Computed values

| crystal | symmetry | system | experiment | method | remark | result |
|---|---|---|---|---|---|---|
| tetragonal Co4NbTi | P4_122, #91 | - | - | GGA-PBEsol | - | formation energy -0.27 eV per atom |
| SC16 gallium monoarsenide | Pa-3, #205 | biaxially strained by +2.4% in the (001) plane | - | HSE | - | strain energy E_s 10.66 meV atom⁻¹; average in-plane stress (tensile positive) 3.280 GPa |
| trigonal Al2NbNi2Pt3 | P3m1, #156 | - | - | MS2 | - | density of states N(E) averaged over approximately E_F ± 0.2 eV 0.518 states/eV per atom |
| Zr4Pt4SnGeSi2 | Pm | +1.2% uniaxial strain along [001] | - | PET-OMAD-S (machine-learned potential) | - | mean atomic volume 19.5 A^3/atom |
| SnSi4O9 | C2 | - | - | r²SCAN | - | polycrystalline shear wave velocity 4.252 km/s; Debye temperature (elastic) 630.2 K |
| triclinic C5H4N2O3S2 | P-1, #2 | under 0.5 GPa | - | HSE06+D3(BJ) | - | calculated minimum direct energy gap 3.291 eV |
| triclinic C20H17ClN2O4 | P1, #1 | under 4.5 GPa | - | DD-PBE0 | - | calculated energy band gap 4.88 eV |
| tetragonal AsInPPd5Y | P4mm, #99 | - | - | MACE-MPA-0 (machine-learned potential) | - | elastic stiffness coefficient c44 25.89 GPa; isotropic Poisson ratio (VRH) 0.383; longitudinal acoustic velocity (polycrystalline average) 4.002 km/s; polycrystalline shear wave velocity 1.742 km/s; Debye temperature (elastic) 228.0 K |
| hexagonal SZr2 | P6_3/mmc, #194 | - | - | GGA-PBEsol | - | formation energy -1.16 eV per atom |
| Mg3SnSi2O8 | C2/m | - | - | r²SCAN | - | formation energy -2.64 eV per atom |
| stishovite (silicon(IV) oxide) | P4_2/mnm, #136 | - | volume 7.75 Å³/atom (diffraction) | CHGNet 0.3.0 (machine-learned potential) | - | mean atomic volume 8.0 A^3/atom |
| Co3Mn2Ru2Ni | P-4m2 | - | - | GGA-PBEsol | - | net spin moment 0.55 Bohr magnetons per atom |
| α-tetrathiafulvalene (C6H4S4) | P2_1/c, #14 | under 0.5 GPa | - | CAM-B3LYP | - | calculated energy band gap 5.09 eV |
| tetragonal CdSe2Sn2Te | I4/mmm, #139 | - | - | PET-OMat-S (machine-learned potential) | - | formation energy -0.39 eV per atom |
| monoclinic Mo2O8VW | P2/m, #10 | - | - | optB88-vdW+U | - | density of states N(E) averaged over approximately E_F ± 0.4 eV 0.436 states/eV per atom |
| tetragonal CuIr5 | P4/mmm, #123 | using the Ni5Cu cell parameters | - | PBEsol+SOC | - | density of states N(E) averaged over approximately E_F ± 0.2 eV 0.636 states/eV per atom |
| trigonal C7Ge8Si | P3m1, #156 | - | - | HSE | - | density of states N(E) averaged over approximately E_F ± 0.4 eV 0.162 states/eV per atom |
| W2MoSe6 | P-6m2 | +1.5% biaxial strain in the (0001) plane | - | SCAN | - | electron effective mass m* 0.68 m0 |
| tetragonal Ga2WZn | I-4m2, #119 | - | - | DFT-LDA | - | formation energy 0.00 eV per atom |
| rhombohedral AgBi6Co | R-3, #148 | using the CoAgSn6 cell parameters | - | GGA-PBEsol | - | density of states N(E) averaged over approximately E_F ± 0.2 eV 0.649 states/eV per atom |
| cubic Ga3Ti | Pm-3m, #221 | - | Ga3Ti (I4/mmm): volume 15.67 Å³/atom (diffraction) | r²SCAN | - | mean atomic volume 15.4 A^3/atom |
| trigonal GeS7Sb4 | P-3m1, #164 | +1.5% (0001) biaxial strain, out-of-plane dimension fixed | - | HSE | doubtful | hole effective mass (harmonic mean over directions) 0.477 m0 |
| cubic double perovskite strontium aluminum tantalate | - | biaxially strained by +1.5% in the (110) plane | - | mBJ | - | hole effective mass (harmonic mean over directions) 1.380 m0; median optical transition energy 10.50 eV |
| Sc4CoPd2Zn | R-3m | - | - | r²SCAN | - | bulk elastic modulus 110 GPa |